Cs2Ag2ZrTe4 (C222): calculated and measured properties

Volume
- measured: 35.74 Å³/atom (diffraction)
- calculated, r2SCAN+rVV10: 36.19 Å³/atom
- calculated, DFT (r2SCAN): 37.61 Å³/atom
- calculated, HSE06+D3: 34.26 Å³/atom
- calculated, DFT-PBE: 38.34 Å³/atom
- calculated, hybrid DFT (HSE06): 38.04 Å³/atom